crystal & symmetry & case & method & remark & result & lab value \\
\hline
ordered Hf0.5Ti0.5O2 & C2/m, #12 & -1.6% biaxial strain in the (001) plane & DFT-PBEsol & - & calculated smallest direct gap 3.035 eV & - \\
NbAs (niobium monoarsenide) & I41md, #109 & -2.4% biaxial strain in the (001) plane & hybrid DFT (HSE06) & - & calculated band gap 0.00 eV & unstrained NbAs (I41md): band gap 0 eV (a metal, no gap) \\
NaPt3Al & P6/mmm, #191 & - & SevenNet-0 (machine-learned potential) & - & lowest optical phonon at the zone centre (negative if imaginary) 50.19 cm⁻¹ & - \\
Co2PdNi & Cmmm, #65 & - & DFT (r2SCAN) & doubtful: it includes the strain energy of another functional's geometry & formation energy 0.06 eV/atom & - \\
Sr2NI & R-3m & - & optB88-vdW & - & calculated band gap 1.93 eV & - \\
HfZrSn2Te8 & - & freestanding sheet, -0.75% biaxial strain in its plane & DFT (LDA) & - & work function 5.29 eV & - \\
wurtzite gallium mononitride & P63mc, #186 & - & SevenNet-0+D3(BJ) (machine-learned potential) & - & elastic constant C44 76.21 GPa; Poisson's ratio (Hill average) 0.298; Vickers hardness (empirical estimate) 13.17 GPa; longitudinal speed of sound in a polycrystal 7.088 km/s; transverse speed of sound in a polycrystal 3.803 km/s; elastic Debye temperature 559.7 K & C44 105 GPa (wurtzite), Poisson's ratio 0.183 (298 K), microindentation hardness 12 GPa (300 K), longitudinal speed of sound 8 km/s (wurtzite), transverse speed of sound 4.444 km/s (single crystal, average of measured single-crystal elastic constants), Debye temperature 600 K (wurtzite) \\
wurtzite CdSe & P63mc & - & DFT (LDA) & - & volume 27.6 Å³/atom & volume 28.05 Å³/atom (diffraction) \\
tetragonal molybdenum digermanide & - & at 3 GPa & WC+SOC & - & density of states within about 0.2 eV of the Fermi level 0.227 states/eV per atom; mean Fermi velocity 4.012 10⁵ m/s & - \\
Sr2HfZrO6 & Pmm2, #25 & - & DFT-PBE & doubtful & hole mass (harmonic mean over directions) 1.352 m_e & - \\
MnPtPd2Fe4 & Pmmm & - & MACE-MPA-0 (machine-learned potential) & without LO-TO splitting & highest zone-center phonon frequency 229 cm-1 & - \\
Ba2CrSn2O8 & P4bm, #100 & - & PBE+U & - & lattice constant a 9.059 Å; lattice constant c 5.850 Å & - \\
ordered In0.25Al0.75As & P-43m, #215 & +2.25% uniaxial strain along [001], other dimensions held & GW (G0W0@PBE) & - & calculated band gap 1.65 eV & - \\
VMn3O8 & R-3m, #166 & - & PBE+D3(BJ) & - & density of states within about 0.4 eV of the Fermi level 0.311 states/eV per atom; largest spin moment on one atom 2.886 μB & - \\
ordered Sn0.5Ge0.5Se & - & freestanding sheet & rev-vdW-DF2 & - & electron affinity 4.15 eV & - \\
ordered W0.75Mo0.25 & P2/m, #10 & - & rev-vdW-DF2 & - & density of states within about 0.2 eV of the Fermi level 0.500 states/eV per atom; mean Fermi velocity 7.251 10⁵ m/s & - \\
TaNbCo4 & P-6m2 & spins alternating (11-20) planes & DFT-PBEsol & doubtful & net magnetic moment 0.11 μB/atom & - \\
FeZrPTe2 & - & sheet & WC & doubtful & density of states within about 0.2 eV of the Fermi level 0.518 states/eV per atom & - \\
groutite (HMnO2) & - & - & DFT-PBE & doubtful: the cell's symmetry or starting geometry may have kept it from a lower structure & density of states within about 0.4 eV of the Fermi level 0.319 states/eV per atom & - \\
ordered Si0.5Ge0.5 & Pm, #6 & -2% uniaxial strain along [001] & GFN1-xTB (tight binding) & without LO-TO splitting & highest zone-center phonon frequency 438 cm-1 & Si0.5Ge0.5 (diamond-type random alloy, Fd-3m): highest zone-centre phonon 490 cm⁻¹ (film, 300 K, Raman scattering) \\
δ-molybdenum mononitride & P63mc, #186 & +1% uniaxial strain along [0001], other dimensions held & DFT-PBE & - & mean distance to the nearest neighbour 2.154 Å; shortest distance from Mo to its first shell of neighbours 2.138 Å; longest distance from Mo to its first shell of neighbours 2.240 Å & - \\
ordered Cs0.5Rb0.5Cl & P4/mmm, #123 & - & hybrid DFT (HSE06) & - & calculated smallest direct gap 6.443 eV & - \\
Al3NP2 & P3m1 & - & DFT (r2SCAN) & - & elastic Debye temperature 598.2 K & - \\
Al4PAs3 & Pc & - & GFN1-xTB (tight binding) & - & volume 21.5 Å³/atom & - \\